With DFT (PBEsol), we obtain for NbPd6Zn [P4/mmm] a N(E) within ~0.2 eV of E$_F$ of 0.473 states/eV per atom, a polycrystalline shear modulus in the Voigt-Reuss-Hill approximation of 81.71 GPa, an E$_{Hill}$ of 215.8 GPa, a single-crystal elastic constant C11 of 274.8 GPa, a single-crystal elastic constant C12 of 165.7 GPa and a single-crystal elastic constant C13 of 166.4 GPa.
Calculations on W$_2$VS$_5$Te [Cm] with MS1 yield a N(E) within ~0.2 eV of E$_F$ of 0.151 states/eV per atom, a spin polarisation near the Fermi level of -15.08 % and a max. atomic spin moment m$_s$ of 0.790 Bohr magnetons.
With DFT (PBEsol), we obtain for scandium zirconium nitride (ScZrN$_2$) [C2/m] a N(E) within ~0.4 eV of E$_F$ of 0.224 states/eV per atom.
With PET-MAD-S 1.6 (machine-learned potential), we obtain for CdPo [F-43m] (remark: without LO-TO splitting) a highest-frequency Γ mode without LO–TO splitting of 124 cm⁻¹.
With DD-RSH-CAM, we obtain for RbTlGeCl$_5$Br [Imm2] a computed min. direct gap of 4.312 eV.
Experimentally, VSi2 (P6222) has a band gap of 0 eV (a metal, no gap). With rVV10, we obtain for C40 VSi2 [P6222] a computed E$_{gap}$ of 0.00 eV.
With DFT (PBEsol), we obtain for Ag$_2$CuGeS$_4$ [I-4] an electrical resistivity at 300 K of 79.2 micro-ohm cm.
With RPA@r2SCAN, we obtain for intermetallic NbPd [P4/nmm] a formation energy from the elements of -0.33 eV atom⁻¹.
Calculations on ordered Si$_{0.5}$Sn$_{0.5}$ [Cm] with r2SCAN-L (remark: doubtful: it includes the strain energy of another functional's geometry) yield a formation energy from the elements of 0.46 eV atom⁻¹.
Calculations on intermetallic SrNbIr$_2$Al [I-4m2] with LAK yield a N(E) within ~0.2 eV of E$_F$ of 0.806 states/eV per atom.
As measured, unstrained YVO4 (zircon, I41/amd) has a band gap of 3.8 eV (single crystal, optical absorption and reflectance). Calculations on scheelite-type YVO$_4$ (-3% biaxial strain parallel to (100)) with DD-RSH-CAM yield a computed E$_{gap}$ of 5.58 eV.
With PET-OMAD-S (machine-learned potential), we obtain for BaTeSe$_2$ [P4mm] a V/N of 30.2 Å³ per atom.
When unstrained GaNbO4 (C2) is measured, the volume is 12.59 Å³/atom (diffraction). Calculations on gallium niobium oxide (GaNbO$_4$) [C2/m] (+1.5% biaxial strain parallel to (010)) with DFT (PBEsol) yield a V/N of 12.7 Å³ per atom.
Calculations on AlGa3Se6 [Cm] with DFT-LDA yield a V/N of 26.4 Å³ per atom.
Calculations on iridium tin telluride (IrSnTe) [P2$_1$/c] (-3% biaxial strain parallel to (001)) with DFT (PBEsol) yield an average in-plane stress (σ$_{xx}$ + σ$_{yy}$)/2 (tensile > 0) of -8.656 GPa.
With DFT (PBEsol), we obtain for BaScLiSSe$_2$ [Cmcm] (+2% biaxial strain parallel to (100)) a lowest optical phonon frequency at Γ (imaginary shown as negative) of 62.65 cm⁻¹, a direction-averaged optical dielectric constant of 7.207 and a direction-averaged n(0) of 2.684.
In experiments on Ga2O3 (monoclinic, C2/m), the formation enthalpy is -1089.1 kJ/mol, or -2.2576 eV/atom (298 K). Calculations on gallium oxide (Ga$_2$O$_3$) [R3m] with PBEsol+D3(BJ) (remark: doubtful: it includes the strain energy of another functional's geometry) yield a formation energy from the elements of -1.86 eV atom⁻¹.
With optPBE-vdW, we obtain for intermetallic Y$_2$PdAg [P4/mmm] (+1% biaxial strain parallel to (110)) a lowest optical phonon frequency at Γ (imaginary shown as negative) of 73.57 cm⁻¹.
Calculations on barium nickel silicide (Ba$_2$NiSi$_3$) [Pmm2] with DFT (PBEsol) yield a formation energy from the elements of -0.47 eV atom⁻¹.
Calculations on intermetallic RhCo$_7$ [Fm-3m] (lattice parameters set to RhCu$_7$ values) with HSE06 hybrid DFT yield a computed E$_{gap}$ of 0.00 eV.
Calculations on ordered Sn$_{0.25}$Si$_{0.25}$Ge$_{0.5}$ [Pmm2] (-1.6% [100] uniaxial strain) with TPSS yield an energy relative to the unstrained structure of 1.652 meV atom⁻¹ and a uniaxial stress σ (positive in tension) of -1.481 GPa.
Calculations on iridium copper zinc silicide (IrCuZn$_4$Si$_2$) [P-6m2] with HSEsol yield a computed E$_{gap}$ of 0.00 eV.
With DFT (PBEsol), we obtain for cadmium mercury selenide (Cd$_5$HgSe$_6$) [P3m1] (remark: doubtful) a lattice thermal conductivity in the c direction at 300 K of 2.015 W/mK.
With AM05+SOC, we obtain for intermetallic LiBeZrAu [F-43m] a V/N of 15.0 Å³ per atom.